NiSi (Pmmn), -0.75% uniaxial strain along [100] by PET-OMat-S (machine-learned potential) => V/N 11.5 Å3/atom [lab value: unstrained NiSi (Pnma): volume 12.09 Å³/atom (diffraction)]
tetragonal BrClH<sub>2</sub>Sr<sub>2</sub> (P4mm, #99), +1.6% uniaxial strain along [100] by PET-MAD-S 1.6+D3(BJ) (machine-learned potential) => V/N 20.5 Å3/atom
SbB5P6 (Amm2) by r2SCAN+rVV10 => V/N 17.4 Å3/atom
orthorhombic MoNb (Cmmm, #65) by PET-OMAD-S (machine-learned potential) => V/N 16.3 Å3/atom
cubic Br<sub>3</sub>ClRb<sub>4</sub> (Im-3m, #229) by PBEsol => V/N 32.8 Å3/atom
orthorhombic HgSe<sub>2</sub>Te<sub>2</sub>Zn<sub>3</sub> (Pmm2, #25), -1% biaxial strain in the (001) plane by PBEsol => V/N 26.3 Å3/atom
Pd6GeBi (R-3m), -1.5% biaxial strain in the (0001) plane by PBE => V/N 16.4 Å3/atom
rhombohedral AlGa<sub>2</sub>O<sub>6</sub>Sc (R-3, #148), R-3 order with 100% unlike pairs by SevenNet-0 (machine-learned potential) => V/N 10.2 Å3/atom
alpha-gallium nitride, at 10 GPa by GFN1-xTB (tight binding) => V/N 11.9 Å3/atom [lab value: GaN (P63mc) at ambient pressure: volume 11.52 Å³/atom (diffraction)]
orthorhombic AuInO<sub>6</sub>Zr<sub>2</sub> (Pmm2, #25) by PBEsol => V/N 13.4 Å3/atom
InS (I4/mcm), at 2 GPa by LDA => V/N 22.2 Å3/atom [lab value: InS (Pnnm) at ambient pressure: volume 23.29 Å³/atom (diffraction)]
Cs6OBr4 (R-3c) by PBE => V/N 45.3 Å3/atom